At the r2SCAN level, K2SrNb6F18 (R-3) shows a volume of 15 Å³ per atom.
According to r2SCAN, tetragonal LiThAlSi2 (I-4m2, tetragonal) has a volume of 18 Å³ per atom.
At the r2SCAN level, rhombohedral MgAl2O4 (R3m, rhombohedral) shows a volume of 9 Å³ per atom. In experiments on MgAl2O4 (Fd-3m), the volume is 9.42 Å³/atom (diffraction).
According to r2SCAN, monoclinic Na2PbHgF8 (P2/m, monoclinic) has a volume of 15 Å³ per atom.